Crystal, Space group, Case, Theory, Remark, Result, experiment
FeSbO3, R-3, -, r²SCAN+rVV10, -, net spin moment 0.00 μB/atom, -
EuAs2O4, C2/m, -, r2SCAN, -, D_calc 4.64 g cm⁻³; cohesive energy 4.64 eV/atom, -
Fe2TeO6, P21, -, r²SCAN+rVV10, -, D_calc 5.76 g cm⁻³; signed distance to the hull of all other phases (positive above) 30 meV per atom; cohesive energy 4.73 eV/atom, -
Rh4Pt2Hg7Pb5, Cm, -, r²SCAN+rVV10, -, D_calc 14.14 g cm⁻³; signed distance to the hull of all other phases (positive above) 47 meV per atom; cohesive energy 3.22 eV/atom; electronic DOS g(EF) 0.42 per eV per atom, -
Fe2O3, C2, -, r2SCAN, -, D_calc 4.94 g cm⁻³; signed distance to the hull of all other phases (positive above) 42 meV per atom; cohesive energy 5.22 eV/atom, "Fe2O3 (R-3c): cohesive energy 4.9838 eV per atom (standard enthalpy of atomisation at 298 K); Fe2O3 (hematite, R-3c): density 5.26 g/cm³ (from specific gravity)"
FeCl3, Fddd, -, r²SCAN+U, -, largest atomic magnetic moment 4.06 Bohr magnetons; spontaneous magnetization 0.60 T; E(lowest non-FM order) − E(FM) 1 meV per magnetic atom, "FeCl3 (R-3): ordered moment 4.3 μB (for Fe, 4.2 K)"
Ra2MgUO6, P63mc, -, r2SCAN, -, D_calc 8.34 g cm⁻³; signed distance to the hull of all other phases (positive above) 44 meV per atom; cohesive energy 5.91 eV/atom, -
NaV2F6, P42/mnm, -, r2SCAN, -, largest atomic magnetic moment 1.91 Bohr magnetons; spontaneous magnetization 0.53 T; magnitude of the spin polarisation of the Fermi-level density of states 100 %; E(lowest non-FM order) − E(FM) 18.3 meV per magnetic atom, -
Li8Sr2Ga9, R-3m, -, r2SCAN, -, formation energy per atom -0.34 eV/atom, -
Na2CdGeO4, Pc, -, HSE06, -, calculated Eg 3.88 eV, -
MnF3, C2/c, -, r²SCAN+U, -, V/N 12.7 Å³/atom, volume 12.55 Å³/atom (diffraction)
CoMnFe4O8, F-43m, start: HSE06, G₀W₀@HSE06, -, "bandgap from single-shot GW on top of HSE06 2.49 eV; smallest same-spin direct gap from G0W0 on top of HSE06 2.61 eV; spin splitting of the conduction band edge (HSE06+G0W0) 2.08 eV; VBM spin splitting (G0W0, HSE06 starting point) 0.12 eV", -
NiMn2(BO3)2, Pnn2, -, r²SCAN+U, -, maximum spin polarization of the current over all directions 0.0 %; largest altermagnetic band splitting 0.00 eV; average altermagnetic spin splitting 0.000 eV; E(lowest non-altermagnetic order) − E(lowest altermagnetic order) -6.1 meV per magnetic atom, -
K5Na3S4, I-42m, -, DD-r²SCANH, -, "DD-r²SCANH direct–fundamental gap difference Eg,dir − Eg 0.10 eV", -
LaIr2P2, I4/mmm, -, PBE, -, formation energy per atom -0.94 eV/atom, -
Ruddlesden-Popper Ba2PbO4, I4/mmm, -, r2SCAN, -, V/N 17.8 Å³/atom, volume 17.44 Å³/atom (diffraction)
NaHg2O2I, P6222, -, HSE06, -, calculated Eg 2.56 eV, -
LaCoOs3B4, P2, -, r2SCAN, -, D_calc 12.10 g cm⁻³; signed distance to the hull of all other phases (positive above) -10 meV per atom; cohesive energy 6.86 eV/atom; electronic DOS g(EF) 0.12 per eV per atom, -
CaPm4S4, P3m1, -, r²SCAN+rVV10, 4f levels left out, calculated Eg 0.00 eV, -
Rh2TaIn, Fm-3m, -, r2SCAN, -, calculated Eg 0.00 eV, -
Li4Zr2Br9Cl3, P1, -, r2SCAN, -, net spin moment 0.00 μB/atom, -
Ti2Nb2AlC3, P63/mmc, -, r2SCAN, -, D_calc 5.69 g cm⁻³; cohesive energy 6.84 eV/atom; electronic DOS g(EF) 0.63 per eV per atom, -
Cs4VP2F2, I4/mmm, -, r2SCAN, the magnetic order is undecided, largest atomic magnetic moment 1.11 Bohr magnetons; spontaneous magnetization 0.04 T; magnitude of the spin polarisation of the Fermi-level density of states 100 %; E(lowest non-FM order) − E(FM) 0.0 meV per magnetic atom, -
CsAgAt2, Cmcm, -, r²SCAN+rVV10, -, V/N 42.7 Å³/atom, -
CoFe2TiO6, R3, start: HSE06, G₀W₀@HSE06, -, "bandgap from single-shot GW on top of HSE06 2.75 eV; smallest same-spin direct gap from G0W0 on top of HSE06 3.59 eV; spin splitting of the conduction band edge (HSE06+G0W0) 0.95 eV; VBM spin splitting (G0W0, HSE06 starting point) 0.76 eV", -
Ba2Mn2SbAs3, Imm2, -, r²SCAN+rVV10, -, largest atomic magnetic moment 3.97 Bohr magnetons; spontaneous magnetization 0.00 T; E(lowest non-FM order) − E(FM) -432 meV per magnetic atom, -
LiSrYF6, P3, -, r2SCAN, -, V/N 12.3 Å³/atom, -
AgIrF7, C2, -, r2SCAN, -, calculated Eg 0.16 eV, -
lizardite-1T (Mg3Si2O5(OH)4), -, -, r²SCAN+D3, -, net spin moment 0.00 μB/atom, -
Co9H, I4/mmm, -, r2SCAN, -, largest atomic magnetic moment 1.99 Bohr magnetons; spontaneous magnetization 1.91 T; magnitude of the spin polarisation of the Fermi-level density of states 64 %; E(lowest non-FM order) − E(FM) 282 meV per magnetic atom, -
beta-B2O3, Cmc21, -, r2SCAN, -, signed distance to the hull of all other phases (positive above) 11 meV per atom, -
Na5AgO4, Cmcm, -, PBE, -, calculated Eg 0.00 eV, -